First-principles data

Crystal	Space group	System	Functional	Remark	Result	observed
Ni2GeSi	Pmc21	-	MACE-MPA-0 (machine-learned potential)	-	volume 12.9 Å³/atom	-
monoclinic Ge9C	Cm, No. 8	ε_biax = +3% in the (010) plane, all other strains zero	PBEsol	doubtful	energy relative to the unstrained cell 20.84 meV/atom	-
wurtzite BN	-	ε_biax = +1.5% in the (10-10) plane, all other strains zero	GFN1-xTB (tight binding)	-	energy relative to the unstrained cell 8.376 meV/atom; mean in-plane stress, positive in tension 14.68 GPa	-
zinc-blende Si0.5Ge0.5	-	-	PBEsol	-	volume 21.5 Å³/atom	-
trigonal CdZnSeTe	P3m1, No. 156	-	PBEsol	-	calculated band gap 0.54 eV	-
monoclinic PtAl4	C2/m, No. 12	at 10 GPa	LDA	-	density of states within about 0.2 eV of the Fermi level 0.303 states/eV per atom	-
rhombohedral Hg2Zn5STe6	R3m, No. 160	-	PBE	-	formation energy -0.36 eV/atom	-
tetragonal WNb3	P4/mmm, No. 123	at the lattice parameters of WMo3	PBE	-	bulk modulus 289 GPa	-
TiO2-II	Pbcn, No. 60	-	LDA	-	volume 9.9 Å³/atom	TiO2 (P42/mnm): volume = 10.41 Å³/atom (diffraction)
InGaSeTe	R3m	-3% biaxial strain in the (0001) plane, other dimensions held	LDA	without LO-TO splitting	highest zone-center phonon frequency 267 cm-1	-
tetragonal LiNbSe3	P4mm, No. 99	-	r2SCAN+rVV10	doubtful	density of states within about 0.2 eV of the Fermi level 0.117 states/eV per atom	-
ZrSnSe4	P2/m	on the lattice of ZrSnS4	LDA	-	density of states within about 0.2 eV of the Fermi level 0.223 states/eV per atom	-